First-principles data

HISS run on Rb5NaO2Te (space group P4/mmm) (remark: without LO-TO splitting) finished: highest Γ-point phonon frequency = 440 cm^-1
PBEsol run on stannite Cu2CdSnS4 (space group I-42m), uniaxially strained by +2.4% along [100] (remark: without LO-TO splitting) finished: highest Γ-point phonon frequency = 337 cm^-1
HSE06 run on Ca5VO6 (space group C2/m) (remark: not the ground state; without LO-TO splitting) finished: highest Γ-point phonon frequency = 496 cm^-1
Stillinger-Weber (force field) run on rhombohedral CdHgZn2S4 (cadmium mercury zinc sulfide) (space group R3m), uniaxially strained by -3% along [11-20] (remark: without LO-TO splitting) finished: highest Γ-point phonon frequency = 457 cm^-1
r2SCAN+D3(BJ) run on rhombohedral Zr3S2Se4 (space group R3) (remark: without LO-TO splitting) finished: highest Γ-point phonon frequency = 306 cm^-1
SevenNet-0 (machine-learned potential) run on trigonal NaScS2O8 (space group P-3m1) (remark: without LO-TO splitting) finished: highest Γ-point phonon frequency = 1229 cm^-1
SevenNet-l3i5 (machine-learned potential) run on rhombohedral BaSbO3 (space group R-3), at the lattice parameters of BaBiO3 (remark: without LO-TO splitting) finished: highest Γ-point phonon frequency = 515 cm^-1 [experiment: unstrained BaSbO3 (breathing-distorted cubic perovskite, Fm-3m): highest zone-centre phonon 672 cm⁻¹ (powder, Raman scattering)]
r2SCAN run on Mg4GeSe5 (space group I4/m), +1.5% biaxial strain in the (001) plane (remark: without LO-TO splitting) finished: highest Γ-point phonon frequency = 213 cm^-1